Computed values

Si2CN4 in Aea2, (001) in-plane biaxial strain of +1%
functional: HSE
theoretical direct gap E_g,dir: 5.836 eV

Li2ZrI6 in R-3
functional: RS-DDH
theoretical direct gap E_g,dir: 3.243 eV

SnSb2Te4 in R-3m, uniaxial strain ∥ [1-100]: -1.5%, transverse dimensions constant
functional: LC-ωPBE
theoretical direct gap E_g,dir: 3.403 eV

CaAl2P2 in R-3m
functional: HSE
theoretical direct gap E_g,dir: 2.414 eV
harmonic average of the effective mass of holes over crystal directions: 0.235 m_e

Li2YAlSeS3 in Pm, on the lattice of Li2YScSeS3
functional: AM05
theoretical direct gap E_g,dir: 1.706 eV

LaCN2Br in P21/m
functional: r²SCAN50
theoretical direct gap E_g,dir: 7.492 eV

Sc2AlN3 in P-3m1, (0001) in-plane biaxial strain of -1.5%
functional: SCAN
theoretical direct gap E_g,dir: 2.165 eV

Ga7AlSb8 in R3m
functional: r²SCANh
theoretical direct gap E_g,dir: 0.881 eV

RbTaSCl4 in C2, (010) in-plane biaxial strain of -2%
functional: r²SCAN50
theoretical direct gap E_g,dir: 6.390 eV

BaZnPH in P3m1
functional: DSH
theoretical direct gap E_g,dir: 2.568 eV

Te4Bi3AsSe2 in Cm
functional: rVV10
theoretical direct gap E_g,dir: 0.160 eV

Y4Al3GaO12 in P-1
functional: r²SCAN
theoretical direct gap E_g,dir: 6.376 eV

Li2SiS3 in Cmc21, at 8 GPa
functional: GW (G0W0@HSE06)
theoretical direct gap E_g,dir: 5.337 eV

monoclinic Cu2GeS3 in Cc
functional: HLE16
theoretical direct gap E_g,dir: 0.711 eV
measured: band gap 1.59 eV (exciton photoluminescence)

AuIrO2 in P63/mmc
functional: HSE12s
theoretical direct gap E_g,dir: 2.996 eV

Na2Ga2OSe3 in C2, -0.5% [010] uniaxial strain
functional: HSE
theoretical direct gap E_g,dir: 3.014 eV